{"compound": "intermetallic LaAc4Pt4", "space_group": "C2/m, #12", "method": "DFT (r2SCAN)", "volume per atom [A^3/atom]": 32.6}
{"compound": "gamma-trizinc diphosphate", "method": "DFT (r2SCAN)", "volume per atom [A^3/atom]": 12.3, "measured": "Zn3(PO4)2 (C2/c): volume 12.80 Å³/atom (diffraction)"}
{"compound": "Ag2GeS3", "space_group": "Cc, #9", "method": "DFT (r2SCAN)", "volume per atom [A^3/atom]": 21.8, "measured": "Ag2GeS3 (Cmc21): volume 22.06 Å³/atom (diffraction)"}
{"compound": "Ba4UN4", "space_group": "C2", "method": "DFT (r2SCAN)", "volume per atom [A^3/atom]": 25.3}